* zinc-blende lead(II) selenide: RPBE atomic volume 42.8 Å³/atom; vs experiment: PbSe (Fm-3m): volume 28.45 Å³/atom (120 K, diffraction)
* A-type Lu2O3 in P-3m1, +1.5% biaxial strain in the (0001) plane: PET-OMat-S (machine-learned potential) atomic volume 12.8 Å³/atom; vs experiment: unstrained Lu2O3 (I213): volume 14.02 Å³/atom (diffraction)
* tungsten triselenide in P-421m, -1.6% biaxial strain in the (001) plane: GFN1-xTB (tight binding) (remark: doubtful: it relaxed to a cell whose proportions differ from the given one's by over 8%) calculated lowest direct bandgap 0.642 eV
* AuCu3Sn4 in C2/m: MS2 (remark: doubtful: it includes the strain energy of another functional's geometry) ΔH_f -0.14 eV/atom